* silicon carbide [No. 119], -2% biaxial strain in the (001) plane: PBEsol strain normal to the (001) plane 1.404 %
* As2SrV [No. 139]: PET-OMat-S (machine-learned potential) (remark: without LO-TO splitting) highest zone-center phonon 294 cm⁻¹
* WMoTe4, sheet, +0.8% biaxial strain in its plane: r²SCAN lowest optical phonon at the zone centre (negative if imaginary) 73.03 cm⁻¹
* Fe5Ni3Pt2 [No. 123], -0.5% biaxial strain in the (001) plane: PET-OMat-S (machine-learned potential) energy relative to the unstrained cell 0.522 meV/atom, mean in-plane stress, positive in tension -1.383 GPa
* FeCoB [Fmmm], -0.8% biaxial strain in the (100) plane: PBEsol lattice constant a 4.157 Å, lattice constant b 6.884 Å, lattice constant c 7.078 Å, density 8.236 g/cm³, mean distance to the nearest neighbour 2.103 Å, shortest distance from Co to its first shell of neighbours 2.098 Å
* Al2IrNiRu [No. 107]: MACE-MPA-0 (machine-learned potential) (remark: doubtful: it relaxed to a cell whose proportions differ from the given one's by over 8%) elastic constant C11 129.2 GPa, elastic constant C12 213.7 GPa, elastic constant C13 199.9 GPa, elastic constant C33 294.0 GPa, elastic constant C44 130.6 GPa
* Ru2Al3 [I4/mmm]: r²SCAN calculated band gap 0.00 eV
* Al2O5Zr [No. 63]: rigid-ion Morse (force field) lowest optical phonon at the zone centre (negative if imaginary) 105.3 cm⁻¹
* ZrCd3 [Pm-3m]: r²SCAN+rVV10 density of states within about 0.2 eV of the Fermi level 0.755 states/eV per atom, mean Fermi velocity 4.174 10⁵ m/s, shear modulus (Hill average) 35.06 GPa, Young's modulus (Hill average) 93.18 GPa, elastic constant C11 111.8 GPa, elastic constant C12 80.38 GPa
* niobium phosphide [No. 109], +1% biaxial strain in the (001) plane, other dimensions held: HSEsol+SOC calculated band gap 0.00 eV; vs lab value: unstrained NbP (I41md): band gap 0 eV (a metal, no gap)
* CsI6RbSr2 [No. 123]: PET-OMat-S+D3(BJ) (machine-learned potential) volume 51.5 Å³ per atom
* WZ aluminum arsenide: PBE density 3.594 g/cm³, mean distance to the nearest neighbour 2.480 Å, lattice constant a 4.045 Å, lattice constant c 6.648 Å, mean distance from the Al site to its 4 nearest neighbours 2.482 Å; vs lab value: AlAs (zincblende, F-43m): density 3.76 g/cm³
* B2GaN4Sc [No. 111], -0.8% uniaxial strain along [110]: GW (G0W0@PBE) calculated smallest direct gap 3.737 eV
* Hg7SSe6 [No. 44]: MACE-MPA-0 (machine-learned potential) (remark: without LO-TO splitting) highest zone-center phonon 221 cm⁻¹
* Li2NbO6Ta [No. 146], at 1.5 GPa: HSE06@PBE calculated band gap 5.50 eV
* Sc3AlN4 [Pm], +1% uniaxial strain along [100]: PBE volume 12.9 Å³ per atom
* F4FeSr [No. 36]: PBE+U volume 14.9 Å³ per atom
* C2SiW [No. 115]: PBEsol elastic constant C13 177.2 GPa, elastic constant C33 359.4 GPa, elastic constant C44 65.94 GPa, Drude plasma energy (mean over directions) 5.727 eV, Drude plasma energy (in the basal plane) 5.940 eV, Drude plasma energy (along c) 5.276 eV
* Hf2S5SeSn, ultrathin sheet: HSE06 ionization energy 6.88 eV
* ClCsI2Pb [No. 47], at 1 GPa: PBE volume 43.0 Å³ per atom
* CoRu2 [No. 164], on the lattice of Ru2Pt: r²SCAN magnetic moment 0.62 μB per atom
* NiAs-type CuSn: PET-MAD-S 1.6 (machine-learned potential) lowest optical phonon at the zone centre (negative if imaginary) 101.2 cm⁻¹
* β-lithium phosphate, +1.6% uniaxial strain along [001]: PBE hole mass (harmonic mean over directions) 3.416 m_e, energy relative to the unstrained cell 0.779 meV/atom, uniaxial stress, positive in tension 1.927 GPa
* Ca2TiSiO6 [Fm-3m], +4.5% biaxial strain in the (001) plane: LDA (remark: doubtful) hole mass (harmonic mean over directions) 1.132 m_e